With optB88-vdW, we obtain for Al3Ir (P63/mmc) ((0001) plane strained biaxially by -4.5%, remaining dimensions unchanged) an electronic density of states near the Fermi level (within about 0.2 eV) of 0.225 states/eV per atom.
With GGA-PBE, we obtain for fluorite-type Al2Pt (Fm-3m) a bulk modulus B0 of 130 GPa.
With r²SCAN, we obtain for hcp Zr an electronic density of states near the Fermi level (within about 0.2 eV) of 0.839 states/eV per atom, a Fermi velocity averaged over the Fermi surface of 3.435 10⁵ m/s, a directionally averaged bare plasma frequency of 4.041 eV, a Drude plasma frequency for light polarized in the basal plane of 3.920 eV, a Drude plasma frequency for light polarized along c of 4.274 eV and a product of resistivity and electron mean free path, averaged over directions of 14.61 10⁻¹⁶ Ω m².
Calculations on M'-type TaYO4 with mBJ yield an electron effective mass of 1.96 m₀.
Calculations on rock-salt MgO with PBEsol+D3(BJ) yield a Debye characteristic temperature from elastic data of 981.5 K. Experimentally, MgO (Fm-3m) has a Debye temperature of 946 K (limit as T approaches 0 K).
Calculations on delafossite InCuO2 with TPSS yield a volume per atom of 14.0 Å3/atom. Experimentally, it has a volume of 13.60 Å³/atom (diffraction).
Calculations on ordered AlP0.5As0.5 (P-4m2) with GW (G0W0 from PBEsol) yield a calculated direct gap Eg,dir of 2.094 eV.
Calculations on NbGa2 (P6/mmm) with GGA-PBEsol (remark: without LO-TO splitting) yield an ω_max(Γ) of 217 cm^-1.
With PET-OMAD-S (machine-learned potential), we obtain for SrWSe4 (I41/a) a wavenumber of the lowest-lying optical phonon at the Brillouin zone centre (negative if imaginary) of 15.39 cm^-1.
With GGA-PBEsol, we obtain for c-BN a mh* (harmonic average over directions) of 0.518 m₀, a VRH shear modulus G of 388.5 GPa, a Hill-averaged Young's modulus of 873.3 GPa, a second-order elastic constant C11 of 792.7 GPa, a second-order elastic constant C12 of 184.3 GPa and a second-order elastic constant C44 of 457.5 GPa. When BN (F-43m) is measured, the shear modulus is 399 GPa (zincblende, single crystal, Brillouin scattering), the Young's modulus is 850 GPa (cubic, polycrystal, bulk, 100 nm indent depth, nanoindentation), the C11 is 820 GPa (cubic (c-BN)), the C12 is 190 GPa and the C44 is 480 GPa.
Calculations on TaTiGe2 (Pmmm) with GGA-PBEsol yield an electronic density of states near the Fermi level (within about 0.2 eV) of 0.705 states/eV per atom, a Fermi velocity averaged over the Fermi surface of 3.948 10⁵ m/s, a directionally averaged bare plasma frequency of 5.554 eV and a product of resistivity and electron mean free path, averaged over directions of 9.275 10⁻¹⁶ Ω m².
With r2SCAN+SOC, we obtain for NbTi3CN3 (P4mm) an electronic density of states near the Fermi level (within about 0.2 eV) of 0.388 states/eV per atom.
Calculations on macedonite (TiPbO3) ((001) plane strained biaxially by +2%) with GGA-PBE (remark: doubtful) yield an electron effective mass of 0.80 m₀.
Calculations on NaCl-type LiI (uniaxially strained by -1% along [001]) with GGA-PBEsol yield a volume per atom of 25.5 Å3/atom. When unstrained LiI (Fm-3m) is measured, the volume is 27.00 Å³/atom (diffraction).
With GGA-PBEsol, we obtain for ordered NaBr0.5Cl0.5 (P4/mmm) a polycrystalline longitudinal sound velocity of 3.883 km s⁻¹, a polycrystalline shear wave velocity of 2.209 km s⁻¹ and a Debye characteristic temperature from elastic data of 253.6 K.
With GGA-PBEsol, we obtain for CaCN2 (R-3m) (+0.75% biaxial strain in the (0001) plane) a bulk modulus B0 of 72 GPa.
With r²SCAN, we obtain for ReW (Pm-3m) a total EPC strength λ of 1.274 and an electronic MFP λe (T = 300 K) of 2.917 nm.
Calculations on cubic CdTe (F-43m) ((001) plane strained biaxially by +3%, remaining dimensions unchanged) with GGA-PBEsol yield a mean NN distance of 2.858 Å, a d_min(Cd–first shell) of 2.858 Å and a longest Cd–neighbour distance in the first coordination sphere of 2.858 Å.
With GGA-PBEsol, we obtain for Ga3NP2 (P3m1) a VRH shear modulus G of 52.46 GPa, a Hill-averaged Young's modulus of 133.7 GPa, a second-order elastic constant C11 of 166.6 GPa, a second-order elastic constant C12 of 65.58 GPa, a second-order elastic constant C13 of 53.21 GPa and a second-order elastic constant C33 of 215.4 GPa.
Calculations on perovskite-type Rh3YB with PET-OMAD-S (machine-learned potential) yield a volume per atom of 14.3 Å3/atom. Measurements on Rh3YB (Pm-3m) find a volume of 14.44 Å³/atom (diffraction).
Calculations on AlB2-type HfB2 (uniaxially strained by -1.6% along [0001]) with r²SCAN yield a (ρλ)_c of 24.72 10⁻¹⁶ Ω m², a strain energy per atom of 3.465 meV/atom and a longitudinal stress in uniaxial tension (+) or compression (−) of -6.852 GPa.
With GGA-PBEsol, we obtain for hexagonal close-packed Y (remark: without LO-TO splitting) an ω_max(Γ) of 153 cm^-1.
Calculations on CaNi2P2 (I4/mmm) (on the lattice of YNi2P2) with GGA-PBEsol yield an electronic density of states near the Fermi level (within about 0.2 eV) of 0.431 states/eV per atom, a directionally averaged bare plasma frequency of 4.696 eV, a Drude plasma frequency for light polarized in the basal plane of 4.267 eV, a Drude plasma frequency for light polarized along c of 5.453 eV, a product of resistivity and electron mean free path, averaged over directions of 11.98 10⁻¹⁶ Ω m² and a basal-plane resistivity scaling figure of merit (ρ0λ) of 13.79 10⁻¹⁶ Ω m².
Calculations on hcp Li (P63/mmc) with GGA-PBE yield an electronic density of states near the Fermi level (within about 0.2 eV) of 0.488 states/eV per atom, a Fermi velocity averaged over the Fermi surface of 7.645 10⁵ m/s, a directionally averaged bare plasma frequency of 6.559 eV, a Drude plasma frequency for light polarized in the basal plane of 6.470 eV, a Drude plasma frequency for light polarized along c of 6.735 eV and a product of resistivity and electron mean free path, averaged over directions of 9.566 10⁻¹⁶ Ω m². Measurements on Li (Im-3m) find a plasma energy of 6.4 eV (Drude fit to optical data).